## Bi2O2Se [I4/mmm]
DFT-PBE results
theoretical widest gap near the Fermi level: 0.355 eV
theoretical gap between filled and empty levels: 0.355 eV

## AgCuNiSn [F-43m], (110) surface, 8.9 Å film
DFT-PBE results
mean distance to the nearest neighbour: 2.633 Å
distance between the film's outermost nuclei: 7.486 Å
shortest distance between two atoms: 2.577 Å

## YScTa2O8 [P2], neutral O interstitial, 24-atom cell, from the pure elements
DFT (LDA) results
remark: doubtful: it includes the strain energy of another functional's geometry
formation energy: 0.52 eV

## HfSnSe2Te2 [Pm], two-dimensional (2D) nanosheet, 2-layer-thick film
PBE+D3(BJ) results
remark: doubtful
work function: 5.02 eV

## CdO [Fm-3m], (110) surface, 20.3 Å film
DFT-PBEsol results
work function: 5.03 eV

## Mg3H2Cl4 [I4/mmm]
DFT-PBEsol results
elastic Debye temperature: 339.3 K

## InGaAl2N4 [I-4]
DFT-PBE results
formation energy: -0.75 eV per atom

## MnP-type NiSi [Pnma], substitutional As impurity at the Si site, site fraction 1/16
DFT (r2SCAN) results
density of states within about 0.4 eV of the Fermi level: 0.284 states/eV per atom

## ordered W0.5Mo0.5SeTe [P3m1]
PBE0 results
theoretical widest gap near the Fermi level: 1.730 eV
theoretical gap between filled and empty levels: 1.730 eV

## ordered Mg0.4Cd0.2Zn0.4Te(010) surface [Imm2], film 8.9 angstroms in thickness
DFT-PBEsol results
ionization energy: 5.46 eV

## 3C-SiC [F-43m], substitutional In impurity at the Si site, site fraction 1/16
DFT-PBE results
remark: doubtful: it includes the strain energy of another functional's geometry
substitution energy: 4.31 eV

## ordered Al0.75Ga0.25P0.75As0.25 [Cm]
PBE+D3(BJ)+SOC results
remark: doubtful: it includes the strain energy of another functional's geometry
formation energy: -0.50 eV per atom

## Nb4C3N [Fmm2]
SCAN results
density of states within about 0.4 eV of the Fermi level: 0.629 states/eV per atom

## CrFeO3 [R-3], neutral Cr vacancy, supercell size: 40 atoms
DFT-PBE results
net spin moment of the cell: 18 μB
largest spin moment on one atom: 3.797 μB

## ordered CuI0.5Cl0.5 [P-4m2]
DFT-PBEsol results
volume: 22.3 Å³ per atom

## ordered In0.5Ga0.5N(11-20) surface [R3m], film 6.8 angstroms in thickness
HSE06@PBE results
theoretical smallest direct gap: 1.770 eV
lab value: In0.5Ga0.5N (alloy, wurtzite, P63mc): band gap = 1.75 eV (film, 295 K, optical absorption)